{"formula": "SrP₂O₆", "sg": "P2₁, No. 4", "xc": "r2SCAN+rVV10", "net magnetic moment [μB/atom]": 0.00}
{"formula": "Y₂SbS₃", "sg": "P3̄m1, No. 164", "xc": "r2SCAN+rVV10", "remark": "without spin-orbit coupling", "theoretical band gap [eV]": 0.18}
{"formula": "Y₂BiO₅", "sg": "P2₁/c, No. 14", "xc": "r2SCAN+rVV10", "theoretical least direct gap [eV]": 1.68}
{"formula": "Na₈CdIn₆TiS₁₆", "sg": "P2/m, No. 10", "xc": "r²SCAN", "electronic permittivity by r2SCAN": 5.96}
{"formula": "Sr₂OTe", "sg": "P4/nmm, No. 129", "xc": "r²SCAN", "net magnetic moment [μB/atom]": 0.00}
{"formula": "Mn₄Fe₅", "sg": "I4/mmm, No. 139", "xc": "r²SCAN", "density [g/cm³]": 7.33, "energy above competing phases [meV/atom]": 101, "cohesive energy [eV/atom]": 3.93, "states at Fermi level [per eV per atom]": 0.87}
{"formula": "Ba4CuN3", "sg": "P-6m2", "xc": "r²SCAN", "density [g/cm³]": 5.05, "energy above competing phases [meV/atom]": 291, "cohesive energy [eV/atom]": 3.59, "states at Fermi level [per eV per atom]": 0.44}
{"formula": "LaV3SiBi", "sg": "Amm2", "xc": "r²SCAN", "volume [Å³/atom]": 20.6}
{"formula": "YMnO₂(BO₃)", "sg": "P1̄, No. 2", "xc": "r2SCAN+U", "volume [Å³/atom]": 10.8}
{"formula": "W3Re5C8", "sg": "P-6m2", "xc": "r²SCAN", "density [g/cm³]": 16.19, "cohesive energy [eV/atom]": 7.62, "states at Fermi level [per eV per atom]": 0.32}
{"formula": "Mn₃P", "sg": "I4/mmm, No. 139", "xc": "r²SCAN", "theoretical band gap [eV]": 0.00, "experiment": "Mn3P (I-4): band gap = 0 eV (a metal, no gap)"}
{"formula": "SrZnAl₂S₅", "sg": "P2₁2₁2₁, No. 19", "xc": "r²SCAN", "formation energy [eV/atom]": -1.44}
{"formula": "CsAg₂Fe₃F₁₂", "sg": "P1, No. 1", "xc": "r²SCAN", "bulk modulus [GPa]": 28}
{"formula": "BaFe₂GeSe₆", "sg": "P1, No. 1", "xc": "r2SCAN+rVV10", "formation energy [eV/atom]": -0.78}
{"formula": "KSrMnRuO₆", "sg": "F4̄3m, No. 216", "xc": "r²SCAN", "net moment per magnetic atom with spins free to turn [μB]": 0.04}
{"formula": "HfGeAs₂", "sg": "Cmc2₁, No. 36", "xc": "r2SCAN+rVV10", "net magnetic moment [μB/atom]": 0.00}
{"formula": "Na9Li4Fe3Zr3Ti5O27", "sg": "P1", "xc": "r²SCAN", "formation energy [eV/atom]": -2.64}
{"formula": "Ru₂VO₅", "sg": "P1, No. 1", "xc": "r2SCAN+U", "largest atomic moment [μB]": 1.39, "magnetisation [T]": 0.00}
{"formula": "YAu₃O₃", "sg": "P6₃/mmc, No. 194", "xc": "r²SCAN", "volume [Å³/atom]": 16.3}
{"formula": "TiPtCu₂", "sg": "Pm, No. 6", "xc": "r²SCAN", "formation energy [eV/atom]": -0.52}
{"formula": "In₂VO₅", "sg": "Pna2₁, No. 33", "xc": "r2SCAN+U", "lead of the best altermagnetic order over the best other [meV per magnetic atom]": -0.8}
{"formula": "HfTi₄As₃", "sg": "Pnma, No. 62", "xc": "r2SCAN, at 300 K with vibrations", "volume at 300 K with vibrations by r2SCAN [Å³ per atom]": 16.70}
{"formula": "Bi2SbSe5", "sg": "P2/m", "xc": "r2SCAN+rVV10", "formation energy [eV/atom]": -0.35}
{"formula": "CrIr₂", "sg": "I4/mmm, No. 139", "xc": "r²SCAN", "formation energy [eV/atom]": -0.18}